At the PET-OMAD-S (machine-learned potential) level, RbLiTa₂O₆ (Pmm2) (uniaxially strained by +2% along [100]) shows a volume per atom of 12.9 Å³/atom.
At the GFN1-xTB (tight binding) level, Sn2Ge5Si5 (P3m1) (+2% uniaxial strain along [11-20]) shows a volume per atom of 24.7 Å³/atom.
According to DFT-PBEsol, BaTi3O6 (P4/mmm) has a volume per atom of 11.7 Å³/atom.
Experiment gives unstrained ZnTe (P63mc) a volume of 27.59 Å³/atom (diffraction). At the DFT-PBE level, wurtzite ZnTe (P6₃mc) (+0.5% (0001) biaxial strain) shows a volume per atom of 29.7 Å³/atom.
At the DFT-PBEsol level, Ta2Hf3Si (P63/mmc) shows a volume per atom of 19.5 Å³/atom.
According to DFT-PBE, InGaAl₃As₅ (R3m) (+1.5% (0001) biaxial strain) has a volume per atom of 25.3 Å³/atom.
According to DFT-PBEsol, Au2CoIn (P3m1) has a volume per atom of 16.5 Å³/atom.
At the PBE+U level, CaSmCoO₄ (Cmc2₁) shows a volume per atom of 11.9 Å³/atom.
According to rev-vdW-DF2, Ge₂SbAsTe₅ (P3m1) (-0.5% (0001) biaxial strain) has a volume per atom of 28.7 Å³/atom.
According to SevenNet-0 (machine-learned potential), Nb₃WO₈ (C2/m) (uniaxially strained by +1.5% along [010]) (remark: doubtful: it relaxed to a cell whose proportions differ from the given one's by over 8%) has a volume per atom of 12.5 Å³/atom.
At the MACE-MPA-0 (machine-learned potential) level, InGaSc₂N₄ (P3m1) (P3m1 ordered phase, 10% dissimilar pairs) shows a volume per atom of 14.2 Å³/atom.
Experimentally, Ag (P63/mmc) has a volume of 18.04 Å³/atom (diffraction). At the PET-OMAD-S (machine-learned potential) level, 4H-Ag shows a volume per atom of 16.6 Å³/atom.
Experiment gives unstrained WO3 (P4/nmm) a volume of 13.83 Å³/atom (diffraction). At the DFT-PBEsol level, α-WO₃ (P4/nmm) (-3% (001) biaxial strain) shows a volume per atom of 13.6 Å³/atom.
According to MACE-MPA-0 (machine-learned potential), AgSbTi₂O₆ (R3) (-0.75% (0001) biaxial strain) has a volume per atom of 14.3 Å³/atom.
At the MACE-MPA-0+D3(BJ) (machine-learned potential) level, LiLaSn₂O₆ (Fm3̄m) shows a volume per atom of 13.1 Å³/atom.
At the DFT-PBE level, PtCo₂Al₆ (P4/mmm) (under 8 GPa pressure) shows a volume per atom of 15.0 Å³/atom.
According to DFT-PBE, Cs2TiCl3Br3 (R3m) (at 3 GPa) has a volume per atom of 28.3 Å³/atom.
In experiments on Ta (P-421m), the volume is 18.44 Å³/atom (295 K, diffraction). At the DFT-PBE level, ω-Ta shows a volume per atom of 18.6 Å³/atom.
At the DFT (LDA) level, Mg₃Y₂As₄ (P4̄3m) shows a volume per atom of 27.9 Å³/atom.
At the DFT-PBEsol level, Al₂NP (R3m) shows a volume per atom of 15.0 Å³/atom.
According to DFT-PBEsol, InNO₄ (P3₁21) has a volume per atom of 9.9 Å³/atom.
At the DFT-PBEsol level, ThCoGa₄ (Cmcm) (uniaxially strained by -3% along [001]) shows a volume per atom of 17.1 Å³/atom.
In the lab, Li (P63/mmc) shows a volume of 21.34 Å³/atom (78 K, diffraction). At the DFT-PBEsol level, hcp Li (P6₃/mmc) shows a volume per atom of 20.0 Å³/atom.
At the PET-OMat-S (machine-learned potential) level, Mg₂AuIn (Pmm2) (+2% (010) biaxial strain) shows a volume per atom of 21.6 Å³/atom.
According to DFT-r2SCAN, LaYSc₂O₆ (Cm) (uniaxially strained by +1.5% along [100]) has a volume per atom of 13.4 Å³/atom.
According to PW91, ZrSiSe₄ (Cmmm) has a volume per atom of 24.1 Å³/atom.
At the MACE-MPA-0 (machine-learned potential) level, TiNbN2 (P3m1) shows a volume per atom of 12.4 Å³/atom.
At the PET-OMAD-S (machine-learned potential) level, Mo3Sb2 (R-3m) shows a volume per atom of 19.0 Å³/atom.
According to DFT-PBE, SiTi (I-4m2) has a volume per atom of 16.0 Å³/atom.
As measured, unstrained ThGeO4 (I41/amd) has a volume of 14.24 Å³/atom (diffraction). According to r2SCAN+D3(BJ), ThGeO4 (I41/a) (+1.5% biaxial strain in the (001) plane) has a volume per atom of 12.9 Å³/atom.
According to vdW-DF, MgZnO₂ (Pmc2₁) has a volume per atom of 12.8 Å³/atom.
According to MACE-MPA-0 (machine-learned potential), GaBi (Pm3̄m) has a volume per atom of 25.6 Å³/atom.